Calculated properties

Calculations on C2H3AgN6O2 in P21/c with r²SCAN+rVV10 yield a bulk elastic modulus of 30 GPa.
With r2SCAN meta-GGA, we obtain for Mg1 Pt1 Zn1 Zr1 in F-43m a bulk elastic modulus of 128 GPa.
With r2SCAN meta-GGA, we obtain for Ga4 Ir5 Mn1 in P4/mmm a bulk elastic modulus of 239 GPa.
With r²SCAN+rVV10, we obtain for Bi1 In1 S2 in P21/m a bulk elastic modulus of 37 GPa.
Calculations on C1 La5 S4 in I4/m with r2SCAN meta-GGA yield a bulk elastic modulus of 84 GPa.
Calculations on Li2 O3 Se1 in P-1 with r²SCAN+rVV10 yield a bulk elastic modulus of 31 GPa.
With r²SCAN+rVV10, we obtain for (NH4)2Zn2P6O18·8H2O in P-1 a bulk elastic modulus of 40 GPa.
With r2SCAN meta-GGA, we obtain for C1 Co2 La1 Si1 in Cmcm a bulk elastic modulus of 138 GPa.
With r2SCAN meta-GGA, we obtain for BaZnSbF in P4/nmm a bulk elastic modulus of 47 GPa.
With r²SCAN+rVV10, we obtain for C8H18N2NiP2S2 in P21/c a bulk elastic modulus of 10 GPa.
Calculations on C16H10AgClN4O6 in P-1 with r²SCAN+rVV10 yield a bulk elastic modulus of 20 GPa.
With r2SCAN meta-GGA, we obtain for Al8 Co2 Sm1 in Pbam a bulk elastic modulus of 113 GPa.
Calculations on La2Rh3Zn in R-3m with r2SCAN meta-GGA yield a bulk elastic modulus of 117 GPa.
With r2SCAN meta-GGA, we obtain for Sr2Pd4Ge3Sb in P-4m2 a bulk elastic modulus of 90 GPa.
With r2SCAN meta-GGA, we obtain for Ba2Au2In3 in C2/m a bulk elastic modulus of 45 GPa.
With r²SCAN+U, we obtain for Bi1 Ni2 O6 Y1 in R3 a bulk elastic modulus of 149 GPa.
With r2SCAN meta-GGA, we obtain for ordered Hf0.5Zr0.5TaGe in I4mm a bulk elastic modulus of 164 GPa.
With r2SCAN meta-GGA, we obtain for Ba1 Pd6 Sn4 in P-6m2 a bulk elastic modulus of 108 GPa.
Calculations on Co3 Ti2 Zn2 in R-3m with r2SCAN meta-GGA yield a bulk elastic modulus of 125 GPa.
In the lab, MnF2 (P42/mnm) shows a bulk modulus of 88 GPa. Calculations on rutile MnF2 in P42/mnm with r²SCAN+U yield a bulk elastic modulus of 94 GPa.
With r2SCAN meta-GGA, we obtain for C6 Nb1 Ta5 in C2/m a bulk elastic modulus of 335 GPa.
Calculations on Mn2 Ni9 Zn1 in P4/mmm with r2SCAN meta-GGA yield a bulk elastic modulus of 190 GPa.
With r²SCAN+rVV10, we obtain for hexagonal Rb3Bi in P63/mmc a bulk elastic modulus of 11 GPa.
With r2SCAN meta-GGA, we obtain for Ga2 Sn1 Ta5 in I4/mcm a bulk elastic modulus of 195 GPa.